DFT results

LDA predicts that CsCl-type VRu has an average DOS within approximately ±0.2 eV of the Fermi level of 1.580 states/eV per atom and a mean Fermi velocity ⟨vF⟩ of 3.070 10⁵ m/s.
r2SCAN gives AlB2-type yttrium diboride a mean atomic volume of 12 Å3/atom. Experiment gives it a volume of 12.12 Å³/atom (diffraction).
PBEsol gives MgAuSn in P63mc an electrical resistivity at 300 K of 13 μΩ·cm.
r2SCAN predicts that tetragonal Al₂ScInN₄ in P4mm, No. 99 has a calculated Eg of 1.0 eV.
PBEsol gives GaBAs2 in P-4m2 an elastic stiffness constant C33 of 181.4 GPa, an elastic stiffness constant C44 of 80.04 GPa, a νH of 0.220, an empirically estimated Vickers hardness of 10.13 GPa, a longitudinal acoustic velocity (polycrystalline average) of 5.898 km s⁻¹ and a vt (polycrystal) of 3.536 km s⁻¹.
PET-OMAD-S+D3(BJ) (machine-learned potential) gives magnesium aluminum oxide spinel in Fd3̄m, No. 227 a mean atomic volume of 9 Å3/atom. Experiment gives MgAl2O4 (Fd-3m) a volume of 9.42 Å³/atom (diffraction).
PBE gives hexagonal CaScSiH in P6̄m2, No. 187 a formation energy from the elements of -0.4 eV/atom.
PBEsol gives Hf2CP in R-3m a formation energy from the elements of -1.1 eV/atom.
PBEsol gives tetragonal TaWGe₄ in P4/mmm, No. 123 an elastic stiffness constant C33 of 374.3 GPa, an elastic stiffness constant C44 of 171.3 GPa, a directionally averaged bare plasma frequency of 4.052 eV, an unscreened plasma energy in the basal plane of 4.556 eV, an unscreened plasma frequency along c of 2.785 eV and an orientation-averaged ρλ product of 19.23 10⁻¹⁶ Ω m².
PBEsol predicts that nitratine (nitrate of soda) in R3̄c, No. 167 (under 5 GPa pressure) has an electron effective mass m* of 2.62 m_0.
PBEsol gives trigonal BaCa₂Sb₂ in P3̄m1, No. 164 an elastic stiffness constant C13 of 22.60 GPa, an elastic stiffness constant C33 of 39.43 GPa, an elastic stiffness constant C44 of 24.86 GPa, a νH of 0.269, a longitudinal acoustic velocity (polycrystalline average) of 3.684 km s⁻¹ and a vt (polycrystal) of 2.070 km s⁻¹.
MACE-MPA-0 (machine-learned potential) predicts that Hf2CB in R-3m has an elastic stiffness constant C44 of 150.6 GPa, a νH of 0.252, a longitudinal acoustic velocity (polycrystalline average) of 5.620 km s⁻¹, a vt (polycrystal) of 3.235 km s⁻¹ and a Debye temperature from elastic wave velocities of 450.3 K.
r2SCAN gives cubic Rb₃AgBr₄ in Pm3̄m, No. 221 (remark: doubtful) a hole effective mass (harmonic mean over directions) of 1.024 m_0.
LDA gives CdBeSSe in P3m1 a lowest optical phonon frequency at Γ (imaginary shown as negative) of 64.31 cm⁻¹.
PBEsol gives NaCl-type indium(II) selenide (remark: without LO-TO splitting) a highest Γ-point phonon frequency of 101 cm⁻¹. When InSe (gamma (layered), R3m) is measured, the highest zone-centre phonon is 227 cm⁻¹ (Raman).
PBE gives tetragonal NbSiC₂ in P4̄m2, No. 115 an average DOS within approximately ±0.2 eV of the Fermi level of 0.644 states/eV per atom, a mean Fermi velocity ⟨vF⟩ of 3.460 10⁵ m/s, a Voigt–Reuss–Hill shear modulus of 51.50 GPa, a Young's modulus (Voigt–Reuss–Hill average) of 141.6 GPa, an elastic stiffness constant C11 of 331.0 GPa and an elastic stiffness constant C12 of 81.99 GPa.
PBEsol gives rock-salt NbC in Fm-3m (+3% biaxial strain in the (001) plane, other dimensions held) an average DOS within approximately ±0.2 eV of the Fermi level of 0.388 states/eV per atom, a mean Fermi velocity ⟨vF⟩ of 7.774 10⁵ m/s, a directionally averaged bare plasma frequency of 7.250 eV, an unscreened plasma energy in the basal plane of 7.201 eV, an unscreened plasma frequency along c of 7.347 eV and an orientation-averaged ρλ product of 7.353 10⁻¹⁶ Ω m².
WC predicts that hexagonal Ta₂WCN₂ in P6̄m2, No. 187 has a calculated Eg of 0.0 eV.
PBEsol gives CuAg2Sn in Fm-3m a mean atomic volume of 17 Å3/atom.
PBEsol on HSE06 bands + SOC gives HfSiC2 in P-4m2 (+1.5% biaxial strain in the (001) plane) an isotropically averaged electron mobility μe at 300 K of 478.1 cm²/(V s), a mean electron mobility in the plane of strain at 300 K of 603.8 cm²/(V s), a mobility of electrons along the normal to the strained plane at T = 300 K of 226.6 cm²/(V s), a μh (300 K, directional average) of 253.6 cm²/(V s), a ⟨μh⟩ in the strained plane (300 K) of 162.6 cm²/(V s) and a p-type carrier mobility at 300 K, perpendicular to the plane of applied strain of 435.4 cm²/(V s).
GFN1-xTB (tight binding) predicts that α-Sn in Fd-3m (-3% biaxial strain in the (001) plane) (remark: without LO-TO splitting) has a highest Γ-point phonon frequency of 224 cm⁻¹. In the lab, Sn (diamond cubic (alpha-Sn), Fd-3m) shows a highest zone-centre phonon of 198 cm⁻¹ (film, 300 K, Raman spectroscopy).
LDA gives cubic LiCu₂Al in Fm3̄m, No. 225 (with the lattice vectors of LiAg₂Al) an elastic stiffness constant C44 of 47.28 GPa, a νH of 0.196, a longitudinal acoustic velocity (polycrystalline average) of 3.940 km s⁻¹, a vt (polycrystal) of 2.424 km s⁻¹ and a Debye temperature from elastic wave velocities of 325.4 K.
LDA predicts that rock-salt potassium bromide has a νH of 0.295, a longitudinal acoustic velocity (polycrystalline average) of 3.303 km s⁻¹, a vt (polycrystal) of 1.780 km s⁻¹ and a Debye temperature from elastic wave velocities of 185.4 K. As measured, it has a Poisson's ratio of 0.272 (rock salt, 293 K, Hill average of single-crystal constants, resonance), a longitudinal speed of sound of 3.08 km/s (298 K), a transverse speed of sound of 1.685 km/s (NaCl structure, polycrystal, derived from elastic constants and density, VRH average) and a Debye temperature of 170 K (NaCl type, from elastic constants).
PBEsol gives wurtzite indium(III) nitride in P6₃mc, No. 186 (biaxial ε∥ = +4.5%, (0001) plane) a Debye temperature from elastic wave velocities of 369.3 K. When unstrained InN (wurtzite, P63mc) is measured, the Debye temperature is 660 K (calorimetric, calorimetry).